Computed values

formula	symmetry	case	observed	method	remark	result
VNbMo2O10	P4mm	shear strain of +2.4% between the [001] and [100] directions	-	DFT-PBEsol	-	mean density of states in a window of roughly ±0.4 eV centred on EF 0.264 states/eV per atom; spin polarization near EF -4.33 %; highest spin moment of any atom 0.482 Bohr magnetons
Ti2InCN2	Cm	+2% uniaxial strain parallel to [100]	-	DFT-PBE	doubtful: the average over energy may be far from the value at the Fermi level itself, and can even change the other way	mean density of states in a window of roughly ±0.4 eV centred on EF 0.292 states/eV per atom
Mn2Au	Cmcm	-	Mn2Au (I4/mmm): ordered moment 4.56 μB (single crystal, for Mn, 295 K, single-crystal neutron diffraction)	DFT (LDA)	-	mean density of states in a window of roughly ±0.4 eV centred on EF 1.270 states/eV per atom; highest spin moment of any atom 2.746 Bohr magnetons
V5Si3	P63/mcm	-	-	DFT-PBE	doubtful: the average over energy may be far from the value at the Fermi level itself, and can even change the other way	mean density of states in a window of roughly ±0.4 eV centred on EF 0.951 states/eV per atom
Ag3Cu3Sn2	Pm	-	-	DFT-PBEsol	-	mean density of states in a window of roughly ±0.4 eV centred on EF 0.263 states/eV per atom
Ba3Mo2O7	I4/mmm	biaxially strained by -3% in the (110) plane, cell otherwise fixed	-	vdW-DF-cx	-	mean density of states in a window of roughly ±0.4 eV centred on EF 0.348 states/eV per atom; elastic strain energy 31.64 meV atom⁻¹; average of the two in-plane principal stresses (tension taken as positive) -12.65 GPa
SnZr2CGe2	P3m1	-	-	DFT-PBEsol	-	mean density of states in a window of roughly ±0.4 eV centred on EF 0.539 states/eV per atom
Fe2Ga	Cmmm	in the unit cell of Fe2Sn	-	BLYP	-	mean density of states in a window of roughly ±0.4 eV centred on EF 1.034 states/eV per atom; highest spin moment of any atom 2.080 Bohr magnetons
PtSSe	P3m1	ordered P3m1 structure with 25% unlike-atom pairs	-	r²SCAN+D3(BJ)	-	mean density of states in a window of roughly ±0.4 eV centred on EF 0.167 states/eV per atom
TiMoNi2Si2	Pmc2_1	-	-	DFT (LDA)	-	mean density of states in a window of roughly ±0.4 eV centred on EF 0.636 states/eV per atom
HfTaAl3C4	P-6m2	-	-	AM05	-	mean density of states in a window of roughly ±0.4 eV centred on EF 0.133 states/eV per atom
V2CoNiSi8	R3m	-	-	DFT-PBEsol	-	mean density of states in a window of roughly ±0.4 eV centred on EF 0.454 states/eV per atom
Ti5Sn3	P6_3/mcm	biaxially strained by +2.4% in the (0001) plane, cell otherwise fixed	-	PW91	-	mean density of states in a window of roughly ±0.4 eV centred on EF 1.012 states/eV per atom
HfZrN2	P-6m2	-2% uniaxial strain along [0001]	-	DFT-PBEsol	-	mean density of states in a window of roughly ±0.4 eV centred on EF 0.234 states/eV per atom; elastic strain energy 7.613 meV atom⁻¹; uniaxial stress (tension positive) -10.66 GPa
LaFe4Sb12	Im-3	-	-	DFT (r2SCAN)	-	mean density of states in a window of roughly ±0.4 eV centred on EF 0.262 states/eV per atom; spin polarization near EF -78.22 %; highest spin moment of any atom 0.484 Bohr magnetons
Ni8GeSi7	Pm	-	-	DFT-PBEsol	-	mean density of states in a window of roughly ±0.4 eV centred on EF 0.272 states/eV per atom
tantalum carbide (TaC)	P3m1	-	-	DFT-PBE	-	mean density of states in a window of roughly ±0.4 eV centred on EF 0.402 states/eV per atom
TiTaO4	Pmn21	-	-	DFT-PBEsol	-	mean density of states in a window of roughly ±0.4 eV centred on EF 0.479 states/eV per atom; spin polarization near EF 31.97 %; highest spin moment of any atom 0.289 Bohr magnetons
La2PtIn5Ga5	I-4m2	-	-	WC	-	mean density of states in a window of roughly ±0.4 eV centred on EF 0.364 states/eV per atom
ZnCdCuO3	P4mm	-	-	rev-vdW-DF2	-	mean density of states in a window of roughly ±0.4 eV centred on EF 0.321 states/eV per atom; spin polarization near EF -3.28 %; highest spin moment of any atom 0.172 Bohr magnetons
Ti7IrSi8	Pm	biaxially strained by +1% in the (001) plane, cell otherwise fixed	-	DFT-PBE	-	mean density of states in a window of roughly ±0.4 eV centred on EF 0.499 states/eV per atom
Hf4S2Se3Te3	P3m1	uniaxially strained by +2% along [1-100], zero transverse strain	-	PBE+D3(BJ)	-	mean density of states in a window of roughly ±0.4 eV centred on EF 0.181 states/eV per atom; elastic strain energy 2.813 meV atom⁻¹; uniaxial stress (tension positive) 1.911 GPa
HfTi3Si4	Pm	-	-	RPBE	-	mean density of states in a window of roughly ±0.4 eV centred on EF 0.387 states/eV per atom
WMo2VTe8	Pmm2	-	-	DFT (LDA)	doubtful	mean density of states in a window of roughly ±0.4 eV centred on EF 0.299 states/eV per atom
TiSeTe	Pm	-	-	optB88-vdW	-	mean density of states in a window of roughly ±0.4 eV centred on EF 0.415 states/eV per atom
HfNbO4	P21/m	-	-	DFT-PBE	-	mean density of states in a window of roughly ±0.4 eV centred on EF 0.353 states/eV per atom
WMo2ReS8	Cm	-4.5% uniaxial strain parallel to [010]	-	PBE+D3(BJ)	-	mean density of states in a window of roughly ±0.4 eV centred on EF 0.201 states/eV per atom; elastic strain energy 24.26 meV atom⁻¹; uniaxial stress (tension positive) -10.68 GPa
Hf3NbO8	Amm2	-	-	DFT-PBE	doubtful	mean density of states in a window of roughly ±0.4 eV centred on EF 0.302 states/eV per atom
Cu2Sc3GaO8	R-3m	+1.5% biaxial strain in the (11-20) plane	-	DFT-PBE	doubtful	mean density of states in a window of roughly ±0.4 eV centred on EF 0.499 states/eV per atom; spin polarization near EF -77.94 %
HfW2TiO8	Pmmm	-2.4% biaxial strain in the (010) plane, other dimensions held	-	DFT-PBE	-	mean density of states in a window of roughly ±0.4 eV centred on EF 0.556 states/eV per atom; elastic strain energy 26.07 meV atom⁻¹; average of the two in-plane principal stresses (tension taken as positive) -15.63 GPa
Mo4AlC3	P63/mmc	-	-	DFT-PBEsol	-	mean density of states in a window of roughly ±0.4 eV centred on EF 0.666 states/eV per atom
HfZrTi2N2	P2_1	(010) plane strained biaxially by -1.2%	-	DFT-PBE	-	mean density of states in a window of roughly ±0.4 eV centred on EF 0.515 states/eV per atom; elastic strain energy 3.568 meV atom⁻¹; average of the two in-plane principal stresses (tension taken as positive) -2.850 GPa